Relaxed structures from a DFT study of interstitial Au in Pb2ZrTiO6 (R3m)

They can include metastable forms and reference structures, such as a clean host or a free molecule. Learned potentials proposed many of the starting structures, and made any amorphous part.

A periodic cell (AuO36Pb12Ti6Zr6, charge +3), relaxed in r2SCAN with forces of up to 0.20 eV/Å left:
61
Lattice="5.7339 -6.621 -4.7477 -2.867 8.2762 -4.7477 5.7339 6.621 4.7477" pbc="T T T"
O 4.195 2.46 -7.607
Au 1.414 4.12 -6.394
Ti 2.986 1.537 -6.307
O 4.282 0.775 -5.286
O 7.164 5.735 -5.33
O 1.395 5.795 -5.268
O 5.651 -1.705 -5.212
O 2.822 3.245 -5.244
O 4.36 5.799 -5.249
Pb 3.095 -1.616 -4.89
Pb 5.816 3.437 -4.866
Zr 5.772 0.092 -3.875
Zr 2.918 4.97 -3.884
Zr 8.586 5.034 -3.882
Pb 6.293 -2.984 -3.125
O 5.724 1.802 -2.87
O 6.987 4.211 -2.866
O 2.789 6.698 -2.864
O 8.508 6.772 -2.874
O 4.194 9.024 -2.868
O 4.195 -0.82 -2.847
O 7.247 -0.841 -2.815
O 4.286 4.01 -2.822
O 1.308 4.15 -2.791
O 1.506 9.027 -2.812
O 7.162 9.078 -2.782
Pb 8.699 1.587 -2.508
Pb 3.023 1.804 -2.517
Pb 0.198 6.523 -2.521
Pb 5.828 6.664 -2.456
Ti 0.041 3.314 -1.555
Ti 8.651 -1.665 -1.499
Ti 2.792 -1.53 -1.531
Ti 5.764 3.332 -1.536
Ti 2.832 8.281 -1.547
O 4.306 2.435 -0.582
O 7.148 2.506 -0.563
O 1.432 7.391 -0.583
O 7.201 7.364 -0.56
O 2.817 -0.015 -0.51
O 8.603 -0.015 -0.546
O 10.04 2.438 -0.52
O 1.378 2.47 -0.488
O 5.598 4.957 -0.543
O 4.267 7.443 -0.51
O 2.834 9.885 -0.485
O 4.288 12.405 -0.543
Pb 3.118 5.09 -0.192
Pb 5.785 -0.07 -0.12
Pb 0.09 0.179 -0.13
Pb 5.26 9.697 0.064
Zr 8.493 1.621 0.71
Zr 5.831 6.593 0.848
Zr 2.957 1.626 0.863
O 8.615 3.349 1.945
O 2.886 3.412 1.873
O 7.216 5.626 1.925
O 4.244 5.75 1.892
O 5.668 8.332 1.946
O 4.275 10.702 1.984
Pb 5.765 3.401 2.284

A periodic cell (AuO36Pb12Ti6Zr6, charge +1), relaxed in r2SCAN with forces of up to 0.16 eV/Å left:
61
Lattice="5.7339 -6.621 -4.7477 -2.867 8.2762 -4.7477 5.7339 6.621 4.7477" pbc="T T T"
O 4.177 2.186 -7.735
O 5.314 4.715 -7.125
Ti 2.785 1.683 -6.266
O 3.033 3.421 -5.392
O 5.685 -1.607 -5.322
O 4.422 1.021 -5.251
O 1.383 5.929 -5.164
Pb 5.557 3.339 -5.112
O 7.051 5.882 -5.124
O 4.263 6.023 -5.053
O 1.609 0.993 -5.003
Zr 2.8 5.012 -3.998
Zr 5.634 0.046 -3.878
Zr 8.49 4.995 -3.903
O 4.18 9.051 -2.884
O 7.113 -1.043 -2.808
O 4.187 -0.87 -2.793
O 7.198 3.855 -2.838
O 1.456 4.03 -2.774
O 4.412 4.059 -2.823
O 7.18 8.907 -2.775
Pb 5.833 -3.183 -2.672
Pb 8.421 1.653 -2.678
O 1.398 8.996 -2.7
O 5.864 1.587 -2.557
O 2.926 6.613 -2.608
Pb -0.35 6.656 -2.647
Pb 5.51 6.708 -2.615
Pb 2.681 1.791 -2.547
O 8.637 6.491 -2.511
Pb 3.384 11.457 -2.369
Ti 5.777 3.381 -1.641
Ti 2.779 8.317 -1.555
Ti 2.941 -1.569 -1.528
Ti 8.505 -1.617 -1.453
Ti -0.122 3.289 -1.536
O 6.061 5.172 -0.791
Pb 2.303 5.209 -0.743
O 2.724 0.085 -0.605
O 8.433 0.084 -0.595
O 10.057 2.521 -0.451
O 4.447 7.606 -0.511
O 3.01 9.945 -0.515
O 4.337 2.472 -0.446
O 1.379 2.567 -0.417
O 7.154 2.633 -0.363
O 4.258 12.588 -0.356
Pb 5.852 0.214 -0.271
Pb 8.415 4.977 -0.266
O 1.594 7.504 -0.286
Pb 5.587 9.842 -0.122
Zr 8.673 1.665 0.837
Au 4.263 4.122 0.804
Zr 5.739 6.636 0.809
Zr 2.794 1.637 0.879
O 7.18 5.627 1.901
O 4.398 10.638 1.873
O 4.194 5.797 2.009
O 5.845 8.29 2.041
O 8.579 3.283 2.134
Pb 5.863 6.585 4.42

A periodic cell (AuO36Pb12Ti6Zr6, charge -1), relaxed in r2SCAN with forces of up to 0.20 eV/Å left:
61
Lattice="5.7339 -6.621 -4.7477 -2.867 8.2762 -4.7477 5.7339 6.621 4.7477" pbc="T T T"
O 4.194 2.5 -7.521
Pb 3.304 4.755 -7.085
Ti 2.94 1.612 -6.279
O 4.202 0.806 -5.178
O 2.746 3.268 -5.247
O 4.269 5.822 -5.212
O 7.093 5.783 -5.172
O 1.309 5.797 -5.118
Pb 0.25 3.325 -5.016
Pb 5.947 3.235 -4.798
Au 4.594 -2.618 -4.351
Zr 5.722 -0.057 -3.894
Zr 8.707 4.957 -3.917
Zr 2.955 4.942 -3.834
O 7.286 -0.83 -2.855
O 5.74 1.73 -2.866
O 1.372 4.05 -2.92
O 4.274 8.971 -2.866
O 7.174 4.014 -2.818
O 4.399 4.059 -2.778
O 1.528 9.036 -2.847
O 7.163 8.978 -2.826
O 2.762 6.65 -2.731
O 8.575 6.657 -2.737
Pb 5.742 6.945 -2.665
Pb 2.885 1.417 -2.565
Pb 0.265 6.599 -2.601
O 4.247 -0.655 -2.5
Pb 8.552 1.609 -2.548
Ti 0.104 3.225 -1.684
Ti 2.935 -1.67 -1.498
Ti 8.692 -1.638 -1.467
Ti 5.665 3.253 -1.535
Ti 2.89 8.307 -1.492
O 10.082 1.871 -0.827
O 0.556 5.261 -0.777
Pb 8.116 5.183 -0.694
O 7.119 7.439 -0.577
O 2.901 10.004 -0.593
O 2.66 0.021 -0.486
O 4.339 2.383 -0.537
O 7.178 2.407 -0.545
O 1.45 2.546 -0.511
O 5.733 4.841 -0.452
O 4.243 7.442 -0.499
O 1.4 7.713 -0.466
O 4.188 12.557 -0.498
O 8.43 -0.116 -0.404
Pb 0.103 -0.005 -0.206
Pb 5.915 0.01 -0.142
Pb 2.774 4.895 -0.123
Zr 2.951 1.614 0.832
Zr 8.702 1.758 0.794
Zr 5.681 6.595 0.845
O 5.89 8.351 1.825
O 2.803 3.389 1.928
O 7.253 5.772 1.865
O 4.389 10.708 1.987
O 4.277 5.796 2.084
O 8.359 3.261 2.236
Pb 5.953 3.359 2.251

A periodic cell (AuO36Pb12Ti6Zr6, atomic moments summing to 0.8 μB), relaxed in r2SCAN with forces of up to 0.14 eV/Å left:
61
Lattice="5.7339 -6.621 -4.7477 -2.867 8.2762 -4.7477 5.7339 6.621 4.7477" pbc="T T T"
O 4.18 2.501 -7.543
Pb 3.3 4.769 -7.099
Ti 2.947 1.611 -6.277
O 2.753 3.294 -5.279
O 4.221 0.843 -5.169
O 4.261 5.812 -5.244
O 7.088 5.779 -5.165
Pb 0.258 3.365 -5.081
O 1.297 5.787 -5.125
Pb 5.966 3.261 -4.815
Au 4.581 -2.608 -4.352
Zr 5.741 -0.027 -3.888
Zr 8.719 4.953 -3.904
Zr 2.971 4.946 -3.84
O 7.299 -0.834 -2.866
O 1.396 4.034 -2.924
O 4.252 8.943 -2.87
O 5.795 1.737 -2.843
O 7.198 4.022 -2.797
O 4.42 4.051 -2.803
O 1.511 9.014 -2.849
O 7.139 8.96 -2.805
O 2.753 6.631 -2.726
O 8.589 6.652 -2.728
Pb 2.88 1.406 -2.587
Pb 0.258 6.612 -2.594
Pb 5.754 6.907 -2.641
O 4.259 -0.681 -2.535
Pb 8.515 1.654 -2.511
Ti 0.148 3.208 -1.749
Ti 2.928 -1.665 -1.506
Ti 8.696 -1.632 -1.47
Ti 5.664 3.252 -1.536
Ti 2.891 8.3 -1.49
O 10.072 2.028 -0.725
O 0.458 5.201 -0.731
Pb 8.107 5.184 -0.646
O 7.144 7.412 -0.562
O 2.885 9.994 -0.588
O 2.663 0.015 -0.5
O 4.337 2.395 -0.537
O 7.166 2.416 -0.529
O 1.448 2.553 -0.515
O 5.755 4.868 -0.477
O 4.257 7.444 -0.505
O 1.408 7.672 -0.468
O 4.184 12.559 -0.512
O 8.438 -0.094 -0.435
Pb 0.115 0.003 -0.177
Pb 5.887 0.002 -0.147
Pb 2.753 4.898 -0.11
Zr 2.952 1.62 0.825
Zr 8.652 1.718 0.827
Zr 5.663 6.59 0.84
O 7.262 5.756 1.842
O 2.8 3.375 1.94
O 5.897 8.324 1.861
O 4.416 10.698 1.973
O 4.29 5.761 2.077
O 8.374 3.25 2.213
Pb 5.917 3.385 2.26

A periodic cell (AuO36Pb12Ti6Zr6, charge +2, atomic moments summing to 0.9 μB), relaxed in r2SCAN with forces of up to 0.12 eV/Å left:
61
Lattice="5.7339 -6.621 -4.7477 -2.867 8.2762 -4.7477 5.7339 6.621 4.7477" pbc="T T T"
O 2.999 0.107 -7.583
O 4.162 2.551 -7.608
Au 1.39 4.118 -6.358
Ti 2.94 1.544 -6.268
O 4.335 0.858 -5.282
O 4.35 5.758 -5.286
O 7.176 5.828 -5.279
O 5.59 -1.695 -5.22
O 2.858 3.2 -5.166
O 1.395 6.001 -5.134
Pb 2.974 -1.645 -4.851
Pb 5.712 3.418 -4.827
Zr 5.711 0.061 -3.879
Zr 2.867 4.967 -3.882
Zr 8.548 5.018 -3.866
Pb 6.293 -3.054 -3.052
O 7.222 -0.872 -2.854
O 5.868 1.786 -2.871
O 7.138 8.885 -2.861
O 4.161 -0.787 -2.817
O 4.299 3.976 -2.84
O 6.991 4.235 -2.834
O 3.003 6.696 -2.832
O 1.471 8.925 -2.819
O 4.174 9.119 -2.838
O 1.331 4.199 -2.747
Pb 8.497 1.597 -2.515
Pb 2.873 1.828 -2.51
Pb 0.069 6.48 -2.518
Pb 5.736 6.662 -2.447
Ti 2.798 8.257 -1.554
Ti 8.666 -1.665 -1.502
Ti 2.813 -1.531 -1.491
Ti -0.015 3.295 -1.516
Ti 5.727 3.324 -1.502
O 8.461 0 -0.573
O 4.328 2.387 -0.577
O 7.187 2.554 -0.565
O 1.488 7.314 -0.567
O 2.686 0.029 -0.528
O 10.079 2.404 -0.496
O 1.41 2.538 -0.478
O 5.582 4.945 -0.518
O 7.243 7.309 -0.545
O 4.311 7.471 -0.505
O 2.822 9.879 -0.482
O 4.309 12.358 -0.549
Pb 3.026 5.12 -0.179
Pb 5.81 -0.118 -0.141
Pb 0.087 0.137 -0.083
Pb 5.24 9.69 0.056
Zr 8.532 1.606 0.756
Zr 2.96 1.62 0.869
Zr 5.785 6.587 0.887
O 2.907 3.407 1.89
O 8.561 3.395 1.89
O 7.182 5.624 1.935
O 4.193 5.804 1.913
O 5.799 8.349 1.947
O 4.284 10.665 1.971
Pb 5.871 3.351 2.291

A periodic cell (AuO36Pb12Ti6Zr6, charge +4, atomic moments summing to 0.9 μB), relaxed in r2SCAN with forces of up to 0.27 eV/Å left:
61
Lattice="5.7339 -6.621 -4.7477 -2.867 8.2762 -4.7477 5.7339 6.621 4.7477" pbc="T T T"
O 4.199 2.512 -7.528
Ti 3.042 1.66 -6.307
O 5.879 -1.624 -5.275
O 2.821 3.326 -5.272
O 1.413 5.78 -5.25
O 4.289 0.853 -5.215
O 4.396 5.906 -5.171
O 7.162 5.924 -5.187
O 4.464 -4.13 -5.14
Pb 5.886 3.117 -4.944
Pb 0.097 3.824 -4.668
Zr 2.931 4.952 -3.961
Zr 5.662 -0.059 -3.878
Zr 8.676 4.972 -3.942
Pb 5.824 6.054 -3.162
O 1.614 -0.754 -2.874
O 7.344 -0.767 -2.856
O 5.881 1.773 -2.855
O 7.093 4.201 -2.873
O 0.152 1.758 -2.772
O 1.373 4.214 -2.826
O 4.408 4.174 -2.774
O 8.565 6.735 -2.823
O 2.762 6.756 -2.845
O 4.271 9.124 -2.773
O 7.181 9.126 -2.792
O 1.527 9.157 -2.849
Pb 8.409 1.539 -2.659
Pb 5.472 -3.387 -2.577
O 4.372 -0.87 -2.64
Pb 2.654 1.614 -2.597
Pb 0.091 6.508 -2.48
Ti 2.805 -1.612 -1.642
Ti 8.551 -1.636 -1.644
Ti 2.718 8.267 -1.615
Au 5.736 8.334 -1.629
Ti -0.023 3.254 -1.489
Ti 5.65 3.279 -1.506
O 8.695 0.075 -0.569
O 1.561 2.631 -0.558
O 7.256 2.619 -0.621
O 2.73 9.977 -0.562
O 2.932 0.019 -0.534
O 4.389 2.498 -0.468
O 5.865 4.957 -0.486
O 1.402 7.541 -0.525
O 4.273 7.528 -0.495
O 7.188 7.513 -0.502
O 4.386 12.392 -0.524
Pb 5.465 -0.133 -0.285
Pb 2.709 4.829 -0.265
Pb 8.312 4.97 -0.349
Zr 8.527 1.76 0.666
Zr 2.785 1.627 0.818
Zr 5.67 6.588 0.871
O 2.978 3.442 1.909
O 8.694 3.451 1.871
O 4.423 10.764 1.964
O 4.335 5.786 2.052
Pb 5.519 3.206 2.184
Pb 5.481 6.502 4.481

A periodic cell (AuO36Pb12Ti6Zr6, charge +5), relaxed in r2SCAN with forces of up to 0.29 eV/Å left:
61
Lattice="5.7339 -6.621 -4.7477 -2.867 8.2762 -4.7477 5.7339 6.621 4.7477" pbc="T T T"
O 4.216 2.446 -7.496
Ti 3.023 1.674 -6.274
O 5.862 -1.633 -5.28
O 4.221 5.97 -5.321
O 4.209 0.798 -5.172
O 2.786 3.309 -5.212
O 1.285 5.669 -5.206
O 7.008 5.902 -5.058
Pb 5.901 3.18 -4.958
Pb 0.314 3.663 -4.561
Zr 5.67 -0.045 -3.882
Zr 3.01 5.042 -3.927
O 1.672 -0.709 -2.924
O 7.399 -0.734 -2.924
O 0.175 1.806 -2.853
O 7.184 4.104 -2.868
O -1.2 4.168 -2.894
Pb 6.092 6.012 -2.905
O 2.709 6.779 -2.858
O 1.513 9.173 -2.869
O 5.831 1.76 -2.818
O 1.479 4.192 -2.771
O 4.526 4.278 -2.82
O 8.459 6.675 -2.8
O 4.228 9.134 -2.798
O 7.158 9.123 -2.778
O 4.451 -0.935 -2.594
Pb 8.442 1.518 -2.649
Pb 2.687 1.601 -2.586
Pb 5.458 -3.323 -2.534
Pb 0.101 6.525 -2.528
Au 5.675 8.342 -1.656
Ti 2.785 -1.632 -1.625
Ti 8.516 -1.642 -1.621
Ti 2.686 8.282 -1.627
Ti 5.669 3.229 -1.52
Ti -0.001 3.277 -1.457
O 8.658 0.092 -0.607
O 7.185 2.592 -0.558
O 5.91 5.027 -0.581
O 1.349 7.573 -0.551
O 2.701 9.999 -0.609
O 4.237 12.503 -0.617
O 2.946 0.012 -0.535
O 10.127 2.526 -0.479
O 1.51 2.594 -0.529
O 4.345 2.559 -0.482
O 4.229 7.533 -0.488
O 7.142 7.552 -0.526
Pb 5.495 -0.073 -0.315
Pb 8.409 4.949 -0.278
Pb 2.719 4.821 -0.229
Zr 8.54 1.752 0.672
Zr 3.015 11.541 0.739
Zr 2.759 1.621 0.831
Zr 5.692 6.59 0.87
O 8.659 3.475 1.837
O 2.962 3.436 1.925
Pb 5.525 3.2 2.094
O 4.416 5.737 2.103
Pb 5.457 6.436 4.47

A periodic cell (AuO36Pb12Ti6Zr6, charge +3), relaxed in r2SCAN with forces of up to 0.19 eV/Å left:
61
Lattice="5.7339 -6.621 -4.7477 -2.867 8.2762 -4.7477 5.7339 6.621 4.7477" pbc="T T T"
O 4.243 2.357 -7.589
Ti 2.882 1.789 -6.26
O 5.785 -1.663 -5.264
O 4.34 0.844 -5.327
O 7.134 5.72 -5.298
O 1.456 5.87 -5.296
O 2.963 3.336 -5.237
O 4.344 5.824 -5.202
Pb 2.807 -1.486 -4.796
Pb 5.635 3.509 -4.823
Zr 5.738 0.068 -4.013
Zr 8.592 4.966 -3.983
Au 4.335 7.463 -4.011
Zr 2.728 4.933 -3.916
O 4.318 -0.86 -2.821
O 7.21 -0.912 -2.814
O 5.801 1.717 -2.758
O 0.152 1.777 -2.837
O 4.401 4.141 -2.808
O 7.131 4.064 -2.848
O 2.91 6.729 -2.781
O 8.634 6.66 -2.806
O 4.287 9.088 -2.831
O 7.261 9.063 -2.808
O 1.426 4.139 -2.7
O 1.524 9.201 -2.727
Pb 2.545 1.672 -2.617
Pb -0.267 6.646 -2.614
Pb 5.603 -3.012 -2.542
Pb 8.386 1.811 -2.51
Pb 6.229 6.466 -2.292
Ti 8.673 -1.671 -1.735
Ti -0.078 3.342 -1.553
Ti 2.751 -1.662 -1.507
Ti 5.671 3.382 -1.525
Ti 2.803 8.293 -1.474
Pb 5.208 0.295 -0.832
O 3.041 9.953 -0.563
O 8.622 -0.034 -0.464
O 2.885 0.059 -0.548
O 10.116 2.414 -0.521
O 7.225 2.537 -0.539
O 1.474 2.565 -0.513
O 5.855 4.979 -0.47
O 1.545 7.458 -0.464
O 4.389 7.586 -0.49
O 4.385 2.553 -0.425
Pb 2.609 4.824 -0.359
O 7.291 7.464 -0.442
O 4.354 12.517 -0.421
Pb 5.54 9.776 -0.214
Pb 11.353 0.052 -0.09
Zr 8.656 1.819 0.829
Zr 2.794 1.64 0.872
Zr 5.636 6.631 0.881
O 2.915 3.418 1.906
O 7.304 5.846 1.918
O 4.399 10.695 1.905
O 8.634 3.454 1.956
Pb 5.545 3.109 2.084
O 4.258 5.827 2.058

A periodic cell (AuO36Pb12Ti6Zr6, charge +2, atomic moments summing to 0.9 μB), relaxed in r2SCAN with forces of up to 0.15 eV/Å left:
61
Lattice="5.7339 -6.621 -4.7477 -2.867 8.2762 -4.7477 5.7339 6.621 4.7477" pbc="T T T"
O 4.171 2.217 -7.715
O 5.401 4.793 -7.198
Ti 2.781 1.685 -6.272
O 3.034 3.418 -5.391
O 5.735 -1.584 -5.333
O 4.428 1.021 -5.254
O 1.382 5.923 -5.168
Pb 5.554 3.334 -5.109
O 7.066 5.899 -5.123
O 1.611 0.963 -5.012
O 4.283 6.009 -5.041
Zr 2.797 5.001 -4.007
Zr 5.63 0.041 -3.877
Zr 8.498 5.003 -3.895
O 4.175 9.02 -2.898
O 7.103 -1.026 -2.787
O 4.179 -0.923 -2.83
O 7.189 3.871 -2.838
O 4.414 4.034 -2.841
O 7.169 8.905 -2.77
Pb 5.836 -3.174 -2.697
Pb 8.432 1.627 -2.682
O 1.481 4.04 -2.738
O 1.397 8.981 -2.704
O 5.843 1.585 -2.56
O 2.921 6.588 -2.584
Pb -0.336 6.659 -2.624
Pb 5.497 6.706 -2.596
Pb 2.692 1.815 -2.547
O 8.644 6.511 -2.529
Pb 3.378 11.496 -2.367
Ti 5.785 3.348 -1.675
Ti 2.781 8.324 -1.565
Ti 2.942 -1.567 -1.526
Ti -0.122 3.282 -1.537
Ti 8.505 -1.615 -1.432
O 5.966 5.108 -0.706
Pb 2.302 5.209 -0.747
O 2.74 0.077 -0.607
O 8.466 0.091 -0.602
O 3.028 9.977 -0.551
O 4.452 7.628 -0.501
O 4.329 2.48 -0.437
O 1.381 2.57 -0.408
O 7.154 2.612 -0.375
O 10.061 2.565 -0.415
O 4.241 12.576 -0.39
Pb 5.845 0.212 -0.259
Pb 8.403 4.978 -0.251
O 1.605 7.497 -0.281
Pb 5.573 9.869 -0.158
Zr 8.663 1.658 0.83
Au 4.258 4.126 0.793
Zr 5.754 6.675 0.822
Zr 2.78 1.608 0.862
O 7.177 5.618 1.899
O 4.405 10.645 1.875
O 4.193 5.791 1.988
O 5.843 8.294 2.072
O 8.527 3.251 2.166
Pb 5.829 6.569 4.439

A periodic cell (AuO36Pb12Ti6Zr6, atomic moments summing to 0.8 μB), relaxed in r2SCAN with forces of up to 0.29 eV/Å left:
61
Lattice="5.7339 -6.621 -4.7477 -2.867 8.2762 -4.7477 5.7339 6.621 4.7477" pbc="T T T"
O 3.14 0.08 -7.533
O 4.252 2.516 -7.524
Ti 2.792 1.562 -6.318
O 2.927 3.268 -5.269
O 4.273 5.832 -5.341
O 5.722 -1.694 -5.232
O 4.311 0.796 -5.217
O 1.36 5.799 -5.17
Pb 2.988 -1.557 -4.881
Pb 5.279 2.965 -4.753
O 7.106 6.285 -4.771
Zr 8.549 4.945 -3.916
Zr 2.814 4.957 -3.895
Zr 5.772 -0.076 -3.844
O 4.434 4.125 -2.854
O -1.261 4.204 -2.877
O 1.539 8.853 -2.905
O 4.237 -0.881 -2.795
O 7.32 -0.757 -2.812
O 5.82 1.72 -2.793
O 3.057 6.67 -2.849
O 7.289 8.971 -2.85
O 4.265 9.079 -2.82
O 1.431 4.095 -2.742
O 7.207 4.105 -2.66
Pb 5.622 6.491 -2.595
Pb 5.935 -3.463 -2.523
Pb 8.487 1.756 -2.517
Pb -0.077 6.517 -2.482
Pb 2.749 1.62 -2.435
Ti 2.943 -1.673 -1.481
Ti 8.559 -1.527 -1.516
Ti -0.007 3.279 -1.506
Ti 5.732 3.297 -1.51
Ti 2.874 8.216 -1.492
Au 1.237 11.074 -1.487
O 2.798 -0.003 -0.561
O 8.473 0.104 -0.567
O 1.372 2.389 -0.591
O 4.247 2.483 -0.571
O 9.985 2.53 -0.575
O 4.31 7.345 -0.553
O 7.221 7.349 -0.552
O 4.273 12.445 -0.581
O 1.477 7.394 -0.529
O 7.074 2.486 -0.412
O 5.657 4.876 -0.437
O 3.102 9.724 -0.317
Pb 2.909 4.919 -0.169
Pb 5.587 9.956 -0.095
Pb 5.844 0.007 -0.047
Zr 2.914 1.576 0.847
Zr 5.684 6.655 0.839
Zr 8.687 1.617 0.869
O 2.531 3.47 1.649
Pb 6.213 3.557 1.779
O 5.72 8.407 1.842
O 8.609 3.396 1.924
O 7.254 5.754 1.858
O 4.277 5.69 1.976
Pb 5.792 6.464 4.588

A periodic cell (AuO36Pb12Ti6Zr6, charge +2, atomic moments summing to 0.9 μB), relaxed in r2SCAN with forces of up to 0.12 eV/Å left:
61
Lattice="5.7339 -6.621 -4.7477 -2.867 8.2762 -4.7477 5.7339 6.621 4.7477" pbc="T T T"
O 4.168 2.343 -7.605
Ti 2.867 1.734 -6.245
Pb 3.384 -1.372 -5.52
O 5.726 -1.658 -5.296
O 2.779 3.326 -5.291
O 4.238 5.828 -5.277
O 4.233 0.844 -5.222
O 1.402 5.768 -5.229
O 7.089 5.766 -5.232
Pb 0.121 3.372 -4.869
Pb 5.791 3.241 -4.817
Zr 8.615 4.942 -3.952
Zr 5.795 -0.027 -3.869
Zr 2.899 4.958 -3.862
O 1.291 4.092 -2.873
O 4.27 -0.88 -2.777
O 7.234 -0.949 -2.828
O 5.63 1.723 -2.832
O 7.077 4.009 -2.842
O 4.36 4.062 -2.825
O 2.719 6.688 -2.796
O 7.208 8.944 -2.84
O 4.216 8.975 -2.829
O 1.452 9.066 -2.834
O 8.467 6.605 -2.744
Pb 2.986 1.442 -2.561
Pb 0.257 6.713 -2.551
Pb 5.7 -3.13 -2.473
Pb 8.718 1.812 -2.48
Pb 5.934 6.656 -2.494
Pb 2.349 11.317 -2.387
Ti 5.632 3.253 -1.613
Ti 8.544 -1.607 -1.479
Ti 0.073 3.26 -1.522
Ti 2.939 8.22 -1.492
Ti 2.885 -1.673 -1.431
O 2.918 -0.009 -0.519
O 8.618 -0.033 -0.508
O 1.392 2.439 -0.536
O 7.101 2.358 -0.544
O 4.292 2.485 -0.514
O 10.03 2.464 -0.523
O 5.649 4.966 -0.548
O 4.224 7.398 -0.476
O 1.389 7.486 -0.525
O 7.108 7.5 -0.514
O 2.801 9.884 -0.514
O 4.321 12.481 -0.421
Pb 5.732 0.059 -0.051
Pb 2.968 4.959 -0.04
Zr 2.757 1.62 0.829
Au 7.154 4.122 0.76
Zr 8.649 1.591 0.869
Zr 5.701 6.688 0.886
O 2.859 3.344 1.932
O 4.207 5.712 1.914
O 5.63 8.392 1.918
O 4.258 10.679 1.999
O 8.66 3.304 2.064
O 7.223 5.873 2.061
Pb 5.735 6.534 4.628

A periodic cell (AuO78Pb26Ti13Zr13, charge +3), relaxed in r2SCAN:
131
Lattice="11.4679 -3.3105 4.7477 8.6009 1.6552 -9.4954 2.867 8.2762 9.4954" pbc="T T T"
O 9.929 2.481 -7.594
Ti 8.552 1.648 -6.259
O 7.153 0.833 -5.311
O 10.02 0.818 -5.327
O 15.795 0.908 -5.297
O 8.615 3.304 -5.319
O 12.915 0.901 -5.239
Pb 11.441 3.346 -4.844
Zr 11.416 0.021 -3.898
Zr 17.133 -0.001 -3.869
Zr 8.611 4.92 -3.941
O 12.969 -0.876 -2.865
O 18.705 -0.858 -2.877
O 5.78 1.771 -2.866
O 11.515 1.772 -2.865
O 10.163 4.097 -2.914
O 15.705 -0.929 -2.832
O 17.211 1.75 -2.836
O 7.089 4.125 -2.845
O 12.911 4.067 -2.844
Pb 14.111 1.813 -2.553
Pb 11.171 6.784 -2.555
Pb 8.454 1.591 -2.473
Ti 17.305 3.269 -1.728
Ti 14.284 -1.597 -1.536
Ti 5.669 3.277 -1.51
Ti 11.354 3.281 -1.531
Pb 13.777 5.29 -0.837
O 2.87 0.036 -0.558
O 8.65 0.003 -0.578
O 7.123 2.419 -0.571
O 4.298 2.464 -0.556
O 10.002 2.496 -0.575
O 12.863 2.484 -0.577
O 18.636 2.469 -0.581
O 11.443 4.991 -0.586
O 10.039 7.512 -0.572
O 12.9 7.488 -0.579
O 14.358 0.003 -0.543
O 15.794 2.521 -0.509
O 17.201 4.942 -0.512
Pb 11.311 -0.011 -0.073
Pb 5.658 0.125 -0.062
Pb 17.125 0.068 -0.047
Pb 8.589 4.991 0.02
Au 15.782 4.153 0.693
Zr 14.222 1.586 0.834
Zr 2.818 1.668 0.883
Zr 8.544 1.679 0.858
Zr 11.43 6.648 0.896
O 11.479 -1.539 1.894
O 7.122 0.742 1.894
O 10.105 0.791 1.867
O 12.812 0.771 1.918
O 15.815 0.755 1.877
O 4.417 0.854 1.882
O 2.884 3.427 1.866
O 8.663 3.41 1.889
O 14.36 3.406 1.915
O 20.092 3.375 1.887
O 7.25 5.761 1.91
O 9.943 5.757 1.879
O 15.754 5.755 1.913
O 18.75 5.781 1.87
O 12.987 5.874 1.944
O 11.516 8.416 1.863
Pb 5.559 3.375 2.209
Pb 14.133 8.194 2.229
Pb 8.534 -1.494 2.304
Pb 14.182 -1.542 2.282
Pb 11.319 3.339 2.276
Pb 8.453 8.344 2.271
Pb 17.654 3.06 2.455
Ti 5.659 0.011 3.251
Ti 11.41 0.04 3.272
Ti 8.567 5.015 3.253
Ti 14.288 4.985 3.292
Ti 20.048 5.075 3.266
O 10.019 -0.8 4.198
O 12.888 -0.792 4.195
O 5.799 1.676 4.177
O 11.46 1.692 4.177
O 4.279 4.111 4.154
O 7.215 4.128 4.196
O 12.919 4.146 4.191
O 10.069 4.187 4.168
O 8.632 6.621 4.219
O 14.421 6.655 4.178
O 20.089 6.669 4.188
O 17.237 1.607 4.253
O 15.752 4.197 4.257
O 18.695 4.159 4.255
Pb 8.381 1.655 4.525
Pb 5.651 6.815 4.623
Pb 11.391 -3.267 4.699
Pb 14.277 1.692 4.683
Pb 11.357 6.625 4.678
Pb 17.057 6.564 4.666
Zr 5.729 3.377 5.502
Zr 11.437 3.339 5.604
Zr 17.147 3.33 5.648
Zr 8.563 8.32 5.591
O 7.254 2.423 6.588
O 12.995 2.461 6.609
O 11.503 5.087 6.618
O 4.413 7.443 6.603
O 7.107 7.352 6.622
O 10.109 7.436 6.636
O 12.823 7.404 6.638
O 15.698 2.407 6.663
O 9.978 2.465 6.695
O 5.771 5.017 6.702
O 17.212 5.06 6.658
Pb 11.485 -0.062 7.01
Pb 14.245 5.018 7.031
Pb 8.424 5.139 6.975
Ti 14.288 1.708 7.979
Ti 11.446 6.628 7.962
Ti 5.713 6.732 7.968
O 12.903 0.82 8.917
O 14.335 3.312 8.949
O 10.047 5.784 8.925
O 12.905 5.817 8.936
O 15.778 5.768 8.933
O 18.587 5.752 8.943
O 7.179 5.855 8.932
Pb 11.395 3.332 9.44
Zr 8.653 5.119 10.342
Zr 14.304 5.016 10.364
O 12.854 4.026 11.377
O 8.603 6.745 11.44
